Calculated properties

r2SCAN predicts that Li₄ZrO₄ (lithium orthozirconate) (#63) has a V/N of 10.6 A^3/atom.

r2SCAN predicts that SrCuOCl2 (C2/c) has a V/N of 24.3 A^3/atom.

rev-vdW-DF2 gives BiLiTe₂ (#141) a V/N of 29.8 A^3/atom.

r2SCAN+rVV10 predicts that VNbO₄ (#80) has a V/N of 11.0 A^3/atom.

r2SCAN+rVV10 gives GeI₃Cl (#160) a V/N of 42.0 A^3/atom.

r2SCAN+U gives Mo₂FeCsO₈ (#12) a V/N of 18.9 A^3/atom.

r2SCAN+U predicts that TlNiPO4 (Pna21) has a V/N of 14.5 A^3/atom.

PBE0 predicts that RbBiF₆ (rubidium hexafluorobismuthate) (#225) has a V/N of 27.9 A^3/atom. In experiments on RbBiF6 (R-3), the volume is 16.93 Å³/atom (diffraction).

r2SCAN+rVV10 gives PtPb₂I₆ (#14) a V/N of 39.7 A^3/atom.

r2SCAN gives KAu (potassium auride) (#194) a V/N of 36.8 A^3/atom.

r2SCAN gives BaRh2SbAs (I4mm) a V/N of 23.2 A^3/atom.

r2SCAN predicts that α-lithium amide has a V/N of 7.8 A^3/atom. Measurements on it find a volume of 8.15 Å³/atom (diffraction).

r2SCAN+U+rVV10 gives CrF₂ (chromium(II) fluoride) (#14) a V/N of 12.8 A^3/atom. As measured, CrF2 (P21/c) has a volume of 12.96 Å³/atom (diffraction).

r2SCAN gives Ga₂Cu₂Pt₉Mn₆ (#99) a V/N of 14.8 A^3/atom.

r2SCAN gives CrBN₂ (#166) a V/N of 9.8 A^3/atom.

r2SCAN+rVV10 predicts that Fe₄Ti₃P₈ (#164) has a V/N of 14.7 A^3/atom.

r2SCAN+U gives ThFeI₅Br (#1) a V/N of 42.5 A^3/atom.

r2SCAN predicts that In₅IrLu (#123) has a V/N of 22.5 A^3/atom.

r2SCAN predicts that LaRu2AsP (P4/nmm) has a V/N of 18.4 A^3/atom.

r2SCAN predicts that LiOsF6 (R-3) has a V/N of 12.5 A^3/atom.

r2SCAN gives Lu3OsC4 (Immm) a V/N of 12.8 A^3/atom.

r2SCAN+U+rVV10 gives MnCl (P21/m) a V/N of 22.0 A^3/atom.

r2SCAN+U predicts that MnBe₃O₅ (#157) has a V/N of 7.8 A^3/atom.

r2SCAN gives Th₂YSiN₅ (#33) a V/N of 13.6 A^3/atom.